Calculated properties

moissanite-6H (SiC), N_C (site 2 of 3), x_N = 16.7% by r2SCAN → theoretical widest gap near the Fermi level 1.373 eV, theoretical gap between filled and empty levels 0.000 eV [observed: undoped SiC (6H, P63mc): band gap = 3.0 eV (indirect)]
ordered Zr0.5Ti0.5Si in Pmn21 by r2SCAN → density of states within about 0.2 eV of the Fermi level 0.263 states/eV per atom
Ni2In3 in P-3m1 by PBE → lattice constant a 4.434 Å, lattice constant c 5.365 Å [observed: a = 4.387, c = 5.295 Å (diffraction)]
ordered Sc0.6In0.4N in I4/mmm by PBEsol (remark: doubtful: the gap is so narrow that the bands may be inverted) → hole mass (harmonic mean over directions) 0.476 m_e